First-principles data

compound  symmetry  theory  computed band gap [eV]  measured
ZrTiO4  P2/c  hybrid DFT (HSE06)  4.36  ZrTiO4 (alloy, Pbcn): band gap 3.65 eV (diffuse reflectance at room temperature)